When Cs2SbCl6 in C2/m, monoclinic is calculated with HSE06, the computed energy band gap is 0.78 eV. We ran HSE06 on Ba3CdHf4O12 in I4/mmm and found that its computed energy band gap is 4.62 eV. We ran r²SCAN on Li3Sn in R-3m, rhombohedral and found that its computed energy band gap is 0.00 eV. We ran r²SCAN on CsCuF3 in I4/mcm, tetragonal and found that its computed energy band gap is 1.94 eV. We ran HSE06 on mercuric bromide in P-3m1, trigonal and found that its computed energy band gap is 2.63 eV. Experimentally, HgBr2 (Cmc21) has a band gap of 3.3 eV. We ran HSE06 on Ti2RhIrBi2 in I-42d, tetragonal and found that its computed energy band gap is 1.45 eV. When KSi2O4Cl in C2/m, monoclinic is calculated with r2SCAN+rVV10, the computed energy band gap is 3.99 eV. When Ra2BaPoO6 in Fm-3m is calculated with DD-r2SCANH with spin-orbit coupling, the computed energy band gap is 4.52 eV. When RbNbWO6 in P3, trigonal is calculated with r²SCAN, the computed energy band gap is 4.16 eV. We ran r²SCAN on Y2Mg3N4 in P3m1, trigonal and found that its computed energy band gap is 1.74 eV. We ran HSE06 on TlCuSe in P4/nmm, tetragonal and found that its computed energy band gap is 0.81 eV. As measured, TlCuSe (P4/nmm) has a band gap of 0.56 eV (polycrystal, doped, Arrhenius fit of Hall carrier density). We ran HSE06 on lithium oxalate in P2_1/c, monoclinic and found that its computed energy band gap is 5.33 eV. We ran HSE06 on Na3PS4 in I-43m and found that its computed energy band gap is 3.39 eV. Measurements on Na3PS4 (P-421c) find a band gap of 4.05 eV (powder, UV-vis diffuse reflectance). When barium magnesium tantalate in P-3m1, trigonal is calculated with DD-r2SCANH with spin-orbit coupling, the computed energy band gap is 5.77 eV. We ran r²SCAN on ZrSnCl6 in P31c and found that its computed energy band gap is 3.16 eV. We ran HSE06 on K2NbS3 in C2/m, monoclinic and found that its computed energy band gap is 1.89 eV. We ran HSE06+D3 on VOBr2 in Imm2 and found that its computed energy band gap is 2.91 eV. When KNaS in P-43m, cubic is calculated with HSE06, the computed energy band gap is 3.38 eV. When Ca4In2Te5 in R-3m, rhombohedral is calculated with r²SCAN, the computed energy band gap is 0.61 eV. When AgBiP2S6 in P-1 is calculated with HSE06, the computed energy band gap is 1.91 eV. When it is measured, the band gap is 1.7 eV (powder, 295 K, diffuse reflectance). When Li3BAs2Se8 in P1, triclinic is calculated with r²SCAN, the computed energy band gap is 1.09 eV. When copper(I) bromide-IV in P4/nmm, tetragonal is calculated with r2SCAN+rVV10, the computed energy band gap is 1.32 eV. When CuBr (F-43m) is measured, the band gap is 3.08 eV. We ran DD-r2SCANH with spin-orbit coupling on CsScSiO4 in F-43m and found that its computed energy band gap is 8.03 eV. We ran PBE on strontium monofluoride in P4/mmm, tetragonal and found that its computed energy band gap is 0.00 eV. We ran HSE06 on Lu2Hf5O13 in P1, triclinic and found that its computed energy band gap is 6.22 eV. When ErTi2Ga4 in I4/mmm, tetragonal is calculated with PBE (remark: 4f levels left out), the computed energy band gap is 0.00 eV. When Ga2SnGe2Te3 in R3m is calculated with HSE06, the computed energy band gap is 0.47 eV. When K4La7Cl25 in Pm, monoclinic is calculated with HSEsol, the computed energy band gap is 5.40 eV. We ran PBE on c-Zr3N4 in I-43d and found that its computed energy band gap is 0.70 eV. In the lab, it shows a band gap of 1.6 eV (cubic (c-Zr3N4)). We ran HSE06 on trigonal cesium antimony chloride in P-3m1, trigonal and found that its computed energy band gap is 2.98 eV. Measurements on it find an optical gap of 2.86 eV (295 K, UV-vis absorption). We ran r2SCAN+rVV10 on LiOsO4 in C2/m and found that its computed energy band gap is 1.18 eV. When CsK2As7 in P-1, triclinic is calculated with HSE06, the computed energy band gap is 2.24 eV.